DFT results

- Ti5C2N3 (space group #12), +1.5% biaxial strain parallel to (001), zero out-of-plane strain: LAK density of states N(E) averaged over approximately EF ± 0.2 eV 0.343 states/eV per atom
- TaInSe2 (tantalum indium selenide) (space group #187), [0001], [1-100] shear strain component = +1.5%: DFT-PBEsol average nearest-neighbour interatomic distance 2.664 Å, shortest Ta–neighbor distance in the first coordination shell 2.572 Å, longest Ta bond length in the first coordination shell 2.572 Å
- NiSi (nickel silicide) (space group #194): MACE-MPA-0 (machine-learned potential) ΔE (vs. Pnma phase) 115.6 meV atom⁻¹
- Al2SeS (space group P-3m1), on the lattice of Ga2SeS: PBE+D3(BJ) compression modulus 35 GPa
- Sc5AlN6 (space group P4/mmm): DFT-PBE (remark: doubtful: it includes the strain energy of another functional's geometry) ΔHf -1.7 eV per atom
- C15 TaCo2, in the unit cell of ZrCo2: revTPSS density of states N(E) averaged over approximately EF ± 0.2 eV 1.385 states/eV per atom, spin polarization near EF -29.73 %, largest single-site spin moment (m_max) 0.458 μB
- LaBi2O4Cl (space group P4/mmm), +1.5% shear strain between [110] and [001]: DFT-PBEsol calculated band gap 1.2 eV; vs experimental value: unstrained LaBi2O4Cl (P21/c): band gap 2.79 eV (powder, optical absorption edge)
- ZrSi5N8 (space group #82), uniaxial strain ε = -1.6% along [100]: DFT-PBE mean atomic volume 11 Å³/atom